Calculated properties

formula; space group; theory; remark; result; lab value
Ca2MnRuO6; P21/c, no. 14; r²SCAN+U; -; "largest atomic moment 3.18 μB; magnetisation 0.10 T; size of the spin polarisation at Fermi level 100 %; lead of parallel spins over the best other order -127.3 meV per magnetic atom"; -
CaFeO2; I41/amd; HSE; -; "largest atomic moment 3.36 μB; magnetisation 0.00 T; lead of parallel spins over the best other order -37 meV per magnetic atom"; -
Ti3Bi; Pm-3n, no. 223; r²SCAN; -; "largest atomic moment 0.62 μB; magnetisation 0.41 T; size of the spin polarisation at Fermi level 2 %; lead of parallel spins over the best other order 19 meV per magnetic atom"; -
K2LiAgF6; Fm-3m, no. 225; r²SCAN; -; "largest atomic moment 0.95 μB; magnetisation 0.00 T; lead of parallel spins over the best other order -13 meV per magnetic atom"; -
YNiO3; Pnma, no. 62; r²SCAN; -; "largest atomic moment 1.32 μB; magnetisation 0.22 T; lead of parallel spins over the best other order 36 meV per magnetic atom"; YNiO3 (monoclinic distorted perovskite, insulating state, P21/c): ordered moment = 0.7 μB (powder, for Ni)
NpWB4; Pbam; r²SCAN; the magnetic order is undecided; "largest atomic moment 3.10 μB; magnetisation 0.00 T; size of the spin polarisation at Fermi level 0.0 %; lead of parallel spins over the best other order -39 meV per magnetic atom"; -
GdScS3; Pnma; r²SCAN+rVV10; -; "largest atomic moment 6.97 μB; magnetisation 0.00 T; lead of parallel spins over the best other order -1 meV per magnetic atom"; -
FeBr2·2H2O; C2/m, no. 12; r²SCAN+rVV10; -; "largest atomic moment 3.35 μB; magnetisation 0.00 T; lead of parallel spins over the best other order -5 meV per magnetic atom"; -
Li2CuSiO4; I-42m; r²SCAN; -; "largest atomic moment 0.66 μB; magnetisation 0.00 T; lead of parallel spins over the best other order -4 meV per magnetic atom"; -
Cs5Co2O6(O2); C2/m, no. 12; r²SCAN+U; the magnetic order is undecided; "largest atomic moment 2.86 μB; magnetisation 0.00 T; lead of parallel spins over the best other order -77 meV per magnetic atom"; -
delafossite CuFeO2; R-3m; GGA-PBE; -; "largest atomic moment 3.59 μB; magnetisation 0.00 T; lead of parallel spins over the best other order -119 meV per magnetic atom"; ordered moment = 4.4 μB (delafosite, for Fe), saturation moment per atom = 1.25 μB (delafossite, rhombohedral, powder, in a saturating field, 8 K, pulsed-field magnetization)
B2 FeCo; -; r²SCAN; -; "largest atomic moment 3.09 μB; magnetisation 2.46 T; size of the spin polarisation at Fermi level 18 %; lead of parallel spins over the best other order 338.8 meV per magnetic atom"; ordered moment = 2.9 μB (for Fe), saturation magnetisation = 2.433 T (wairauite)
CuCo3Se4; I-42m, no. 121; r²SCAN; the magnetic order is undecided; "largest atomic moment 2.22 μB; magnetisation 0.14 T; size of the spin polarisation at Fermi level 88 %; lead of parallel spins over the best other order -75 meV per magnetic atom"; -
NaGdHgO3; P21/m; r²SCAN; -; "largest atomic moment 6.83 μB; magnetisation 0.00 T; lead of parallel spins over the best other order -3 meV per magnetic atom"; -
ZnW2O4; Fd-3m, no. 227; r²SCAN; -; "largest atomic moment 0.73 μB; magnetisation 0.00 T; size of the spin polarisation at Fermi level 0.0 %; lead of parallel spins over the best other order -97 meV per magnetic atom"; -
cobalt pentlandite (Co9S8); -; r²SCAN; the magnetic order is undecided; "largest atomic moment 0.23 μB; magnetisation 0.00 T; size of the spin polarisation at Fermi level 0.0 %; lead of parallel spins over the best other order -0.2 meV per magnetic atom"; -